Calculated properties

Ni3S (space group Cmcm), +3% biaxial strain in the (001) plane / r2SCAN meta-GGA / lowest optical phonon at the zone centre (negative if imaginary) 92.20 cm⁻¹
tetragonal BVO₄ (space group I4̄) / LDA+U / lowest optical phonon at the zone centre (negative if imaginary) 123.4 cm⁻¹
α-Cr / PET-OMAD-S (machine-learned potential) / volume 11.1 Å³/atom; vs experiment: volume = 11.99 Å³/atom (diffraction)
La2Sn2S3OCl2 (space group Pm) / r2SCAN meta-GGA / bulk modulus 14 GPa
In6GaAs7 (space group R3m) / r2SCAN meta-GGA / lowest optical phonon at the zone centre (negative if imaginary) 26.17 cm⁻¹ / mean lattice thermal conductivity at 300 K 16.75 W/(m K) / lattice thermal conductivity across the c axis at 300 K 17.22 W/(m K) / lattice thermal conductivity along the c axis at 300 K 15.81 W/(m K) / mean lattice thermal conductivity at 300 K with a single isotope of each element 16.79 W/(m K)
cubic Ba₂BiTaO₆ / GW (G0W0 from HSE06) / theoretical band gap 4.21 eV; vs experiment: Ba2BiTaO6 (R-3): band gap = 3.2 eV (film, 40 nm, optical absorption)
monoclinic Ba₄Pd₃PtTe₄ (space group C2) / HSE06 hybrid DFT / theoretical band gap 0.84 eV
Sn2S3Se (space group P-1), -0.8% biaxial strain in the (100) plane / rVV10 / volume 24.8 Å³/atom
tetragonal NbRh₂Hg (space group I4/mmm), biaxially strained by +2% in the (001) plane, cell otherwise fixed / HSE06 hybrid DFT / theoretical band gap 0.00 eV
Rh10SnPb (space group C2/m), -1% uniaxial strain along [100] / DFT (PBEsol) / theoretical band gap 0.00 eV
tetragonal W₂AlSi₃ (space group P4mm) / r2SCAN meta-GGA / resistivity times mean free path, ρλ (along c) 43.55 10⁻¹⁶ Ω m²
tetragonal LaMnSi₃ (space group I4mm) / LAK / volume 17.7 Å³/atom
hexagonal MgAu₅ (space group P6̄2m) / DFT (PBEsol) / density of states within about 0.2 eV of the Fermi level 0.278 states/eV per atom
rhombohedral ordered SnSe₁.₇₅S₀.₂₅ (space group R3m) / HSE06 hybrid DFT / density 5.495 g/cm³ / mean distance to the nearest neighbour 2.667 Å / lattice constant a 7.650 Å / lattice constant c 18.95 Å / mean distance from S to its 3 nearest neighbours 2.595 Å / mean distance from Se to its 3 nearest neighbours 2.706 Å
tetragonal CrRh₄CuGa₂ (space group P4/mmm), pressurized to 10 GPa / PET-OMat-S (machine-learned potential) / highest zone-centre vibration of the computed cell 275.8 cm⁻¹
tetragonal Mg₃BN₃ (space group P4/mmm), biaxially strained by +3% in the (001) plane, cell otherwise fixed / HSE06 hybrid DFT / theoretical band gap 1.15 eV